DFT results

r2SCAN run on Al3As2P (space group P3m1) finished: theoretical smallest direct gap = 2.755 eV
HSEsol run on cubic Ag2O(111), 5.4 Å thin film finished: theoretical smallest direct gap = 1.654 eV; vs observed: bulk Ag2O (Pn-3m): band gap = 1.2 eV (approximate value)
PBEsol run on CsF2Na(11-20) (space group R-3m), 3.8 Å thin film (remark: doubtful: the pseudopotential, basis or grid may have caused an error) finished: theoretical smallest direct gap = 5.532 eV
r2SCAN run on BeP2Sn, (110) thin film, thickness ≈ 10 Å, indices referred to the ordered cell, As substituted for the outermost P finished: theoretical smallest direct gap = 0.639 eV
PBEsol+D3 run on BiI6Sb (space group R3) finished: theoretical smallest direct gap = 2.101 eV
r2SCAN run on CsKO2Tl2 (space group P-1) finished: theoretical smallest direct gap = 1.805 eV
r2SCAN run on HgP4 (space group P21/c) finished: theoretical smallest direct gap = 0.895 eV
RPBE run on karrooite (MgTi2O5) (space group Cmcm), (001) surface, 15.2 Å film finished: theoretical smallest direct gap = 2.549 eV; vs observed: bulk MgTi2O5 (Cmcm): band gap = 3.6 eV (298 K)
LDA run on AgTcO4 (space group I41/a) finished: theoretical smallest direct gap = 1.217 eV
PBE run on 3R-S2W, two-dimensional (2D) nanosheet, 2-layer finished: theoretical smallest direct gap = 1.907 eV; vs observed: bulk S2W (3R, R3m): smallest direct gap = 2.06 eV (77 K, A exciton transition energy, exciton binding not added)
PBEsol run on tetragonal LaO4V(100), 11.3 Å thin film finished: theoretical smallest direct gap = 3.056 eV
vdW-DF-cx run on MoSeTe (space group P-3m1), two-dimensional (2D) nanosheet, 1-layer finished: theoretical smallest direct gap = 1.322 eV
PBE run on O2Si (space group Cc) finished: theoretical smallest direct gap = 5.565 eV; vs observed: O2Si (P42/mnm): optical gap = 8.75 eV (single crystal, 290 K, optical absorption threshold)
HSE06 run on S3SeW2 (space group Pmn2_1) finished: theoretical smallest direct gap = 1.877 eV
HSE06 run on LiS2Sc (space group R-3m) finished: theoretical smallest direct gap = 3.660 eV
GLLB-SC run on AgBrCl3Li3 (space group I4mm) finished: theoretical smallest direct gap = 5.155 eV
HSE06@PBE run on wurtzite GaP(11-20) (space group P6_3mc), 7.6 Å thin film finished: theoretical smallest direct gap = 2.569 eV; vs observed: GaP (P63mc): band gap = 2.19 eV (nanostructure, film, 10 K, photoluminescence excitation)
AM05 run on O4SiTi (space group P2_1) finished: theoretical smallest direct gap = 4.161 eV
HSE06@PBE run on BiSbSe2Te (space group P2/m), two-dimensional (2D) nanosheet, 1-layer finished: theoretical smallest direct gap = 1.683 eV; vs observed: bulk BiSbSe2Te (tetradymite solid solution, R-3m): band gap = 0.3 eV (77 K, scanning tunneling spectroscopy)
HSE06@PBE run on zinc-blende AlAs(110) (space group F-43m), 12.0 Å thin film finished: theoretical smallest direct gap = 2.283 eV; vs observed: bulk AlAs (zincblende, F-43m): smallest direct gap = 3.02 eV (300 K)
HSE06+D4 run on Hg2S2SeZn(11-20) (space group P3m1), 6.2 Å thin film finished: theoretical smallest direct gap = 1.975 eV
HSE06@PBE run on AlN(110) (space group F-43m), 4.6 Å thin film finished: theoretical smallest direct gap = 3.405 eV; vs observed: AlN (F-43m): smallest direct gap = 5.93 eV (film, spectroscopic ellipsometry)
HSE06 run on InScN2 (space group P3m1), (11-20) surface, 7.1 Å film finished: theoretical smallest direct gap = 2.507 eV
HSE06@PBE run on InGa2Al3As6 (space group Cm) finished: theoretical smallest direct gap = 1.561 eV
PBEsol run on Al2InN4Sc(110) (space group Imma), 6.5 Å thin film finished: theoretical smallest direct gap = 1.296 eV
PBEsol run on GaInSTe(100) (space group Pmn2_1), 6.1 Å thin film finished: theoretical smallest direct gap = 0.459 eV
revPBE run on O5TiW (space group Pmn2_1) finished: theoretical smallest direct gap = 1.868 eV
HSEsol run on In5P2AsSb2 (space group R3m), (11-20) surface, 6.5 Å film finished: theoretical smallest direct gap = 1.093 eV
HSE06@PBE run on wurtzite-derived N2SiZn(010), 15.6 Å thin film finished: theoretical smallest direct gap = 4.329 eV
PBE run on Mg2ZnO3 (space group Immm), (001) surface, 9.1 Å film finished: theoretical smallest direct gap = 1.349 eV
HSE06@PBE run on thortveitite-type As2Cd2O7(110) (space group C2/m), 11.1 Å thin film finished: theoretical smallest direct gap = 3.745 eV
r2SCAN+rVV10 run on Hf2SSe3 (space group Pm), two-dimensional (2D) nanosheet, 2-layer finished: theoretical smallest direct gap = 0.990 eV; vs observed: bulk Hf2SSe3 (alloy, P-3m1): band gap = 1.35 eV (300 K, optical absorption edge)